- tetragonal MgC$_{2}$ (magnesium dicarbide) (space group P4$_{2}$/mnm): r2SCAN average volume per atom 12.8 Å^3/atom
- CsSnBi (space group Imm2): r2SCAN+rVV10 average volume per atom 41.5 Å^3/atom
- tetragonal Y$_{4}$Cu$_{7}$Be$_{2}$Si$_{7}$ (space group P4mm): PBE average volume per atom 15.5 Å^3/atom
- monoclinic WO$_{3}$ (tungstic oxide) (space group P2$_{1}$/c): r2SCAN average volume per atom 13.3 Å^3/atom [measured: WO3 (P4/nmm): volume 13.83 Å³/atom (diffraction)]
- Ni2ZrS4 (space group C2/m): r2SCAN+rVV10 average volume per atom 17.5 Å^3/atom
- triclinic Si$_{3}$I$_{3}$Cl$_{5}$ (space group P1): r2SCAN+D4 average volume per atom 35.7 Å^3/atom
- rhombohedral Li$_{3}$Pr$_{2}$Mg$_{5}$Bi$_{6}$ (space group R3m): r2SCAN average volume per atom 28.2 Å^3/atom
- orthorhombic Rb$_{2}$MnO$_{3}$ (space group Cmcm): r2SCAN+U average volume per atom 16.8 Å^3/atom
- FeNi3 (space group R-3m): r2SCAN average volume per atom 10.8 Å^3/atom [measured: FeNi3 (Pm-3m): volume 11.14 Å³/atom (diffraction)]
- monoclinic NaSbTeO$_{6}$ (space group P2$_{1}$): r2SCAN average volume per atom 11.7 Å^3/atom
- rhombohedral In(IO$_{3}$)$_{3}$ (indium(III) iodate) (space group R$\bar{3}$): r2SCAN+rVV10 average volume per atom 14.8 Å^3/atom [measured: volume 14.97 Å³/atom (293 K, diffraction)]
- cubic Sm$_{2}$RhAg (space group Fm$\bar{3}$m): PBE average volume per atom 23.3 Å^3/atom
- cadmium selenochromite spinel: PBE average volume per atom 22.9 Å^3/atom [measured: volume 22.12 Å³/atom (diffraction)]
- RaBa3Ta2O9 (space group P321): PBEsol average volume per atom 17.0 Å^3/atom
- orthorhombic Cs$_{2}$VF$_{6}$ (space group Cmcm): r2SCAN average volume per atom 18.3 Å^3/atom
- CsLuHfO4 (space group P2/c): r2SCAN average volume per atom 19.2 Å^3/atom
- orthorhombic RbLu$_{2}$F$_{7}$ (space group Pmmn): r2SCAN+rVV10 average volume per atom 12.7 Å^3/atom
- rhombohedral ordered Na$_{0.5}$Li$_{2.5}$P (space group R$\bar{3}$m): LAK average volume per atom 13.9 Å^3/atom
- monoclinic Na$_{3}$ZrF$_{6}$ (space group C2/m): r2SCAN average volume per atom 14.1 Å^3/atom
- Ca7Ru3 (space group P63mc): PBEsol average volume per atom 25.7 Å^3/atom
- monoclinic RbCuMnF$_{6}$ (space group C2/m): r2SCAN+U average volume per atom 15.3 Å^3/atom
- monoclinic Sb$_{2}$C$_{6}$AsF$_{9}$ (space group Pm): r2SCAN average volume per atom 14.5 Å^3/atom
- tetragonal CaY$_{4}$ON$_{4}$ (space group I4/mmm): r2SCAN average volume per atom 14.5 Å^3/atom
- alpha-HgI2 (space group P42/nmc): r2SCAN+rVV10 average volume per atom 40.2 Å^3/atom [measured: volume 39.46 Å³/atom (diffraction)]
- Cs2Te (space group P4/nmm): PBE average volume per atom 55.8 Å^3/atom
- Li2NiFe2O5 (space group Cmcm): r2SCAN+U average volume per atom 8.8 Å^3/atom
- orthorhombic Li$_{11}$Mn$_{5}$SbO$_{18}$ (space group Fdd2): r2SCAN+U average volume per atom 8.7 Å^3/atom
- hexagonal SrSb$_{2}$O$_{6}$ (strontium metaantimonate) (space group P6$_{3}$/mcm): r2SCAN average volume per atom 14.6 Å^3/atom [measured: SrSb2O6 (P-31m): volume 14.35 Å³/atom (294 K, diffraction)]
- monoclinic Ni$_{3}$PdZn$_{2}$B$_{2}$ (space group Cm), nonmagnetic calculation: r2SCAN average volume per atom 10.5 Å^3/atom
- monoclinic NiCr(PO$_{4}$)$_{2}$ (space group C2/m): r2SCAN average volume per atom 10.3 Å^3/atom
- Tl4TeO5 (space group P-1): r2SCAN+rVV10 average volume per atom 18.0 Å^3/atom
- VMoRe2 (space group Fm-3m): r2SCAN average volume per atom 14.6 Å^3/atom